Simulation summary

compound	space group	case	theory	remark	result	experimental value
InMg2NbRh4	P4/mmm	platinum incorporated on the rhodium sublattice, 1 of 16 replaced	DFT (r2SCAN)	-	substitution energy E_sub -0.03 eV	-
La3Mg4	I4/mmm	-	MACE-MPA-0 (machine-learned potential)	-	E_form -0.05 eV/atom	-
In4Ga2PAs5	Pmm2	Si substituting for As (site 3 of 5), 1 in 10	DFT (PBEsol)	-	substitution energy E_sub 1.36 eV	-
Ca3La4	I4/mmm	-	DFT (PBEsol)	without LO-TO splitting	highest phonon wavenumber at q = 0 (without LO–TO splitting) 151 1/cm	-
Ag2Br6Tc	R-3	sheet, thickness 1 layer	optB88-vdW	-	electronic DOS in a window of about ±0.2 eV centered on the Fermi energy 1.299 states/eV per atom	-
Hf3ZrCo2	Pmc21	-	DFT (r2SCAN)	-	E_form -0.23 eV/atom	-
Ag5InSr	-	(100) film, thickness ~7 Å, Li replacing the outermost Ag atoms	DFT-LDA	-	vacuum work function 2.94 eV	-
4Hc-tantalum diselenide	-	carbon incorporated on the selenium sublattice (site 1 of 4), 1 of 24 replaced	PET-OMAD-S (machine-learned potential)	doubtful: it includes the strain energy of another functional's geometry	substitution energy E_sub 2.78 eV	-
Br2Cl4Rb2Zr	I4/m	(101) surface, d_slab = 6.0 Å	hybrid DFT (HSE06)	-	theoretical bandgap 4.69 eV	bulk Br2Cl4Rb2Zr (alloy, Fm-3m): optical gap 3.78 eV (optical band gap)
Sc2Se	P63/mmc	Ta substituting for Sc, 1 in 16	HISS	-	electronic DOS in a window of about ±0.4 eV centered on the Fermi energy 0.822 states/eV per atom	-
AuPdSb2	-	(10-10) film, thickness ~15 Å, Bi replacing the outermost Sb atoms	DFT (r2SCAN)	-	vacuum work function 4.14 eV	-
Bi2S3Sb2Te3	-	neutral bismuth monovacancy in a sheet, 20-atom supercell	r²SCAN+rVV10	doubtful	total magnetic moment per cell 0.334 μ_B; largest local spin magnetic moment μ_spin 0.038 μ_B	-
CsRb3Br4F4	Amm2	-	mBEEF	doubtful: it includes the strain energy of another functional's geometry	mixing energy relative to RbBrF and CsBrF in the I4/mmm structure 6.192 meV atom⁻¹	-
Cd4STe4Zn	R3m	-	DFT-LDA	doubtful: the gap is so narrow that the bands may be inverted	electron band mass 0.04 m_e	-
monoclinic F6KRb2Y	-	neutral potassium self-interstitial, pure-element reservoirs, 40-atom supercell	hybrid DFT (HSE06)	doubtful: it includes the strain energy of another functional's geometry	energy of formation 2.81 eV	-
Br4Cl2MnTl2	I4/mmm	neutral chlorine self-interstitial, 36-atom supercell	TASK	doubtful	total magnetic moment per cell 13 μ_B	-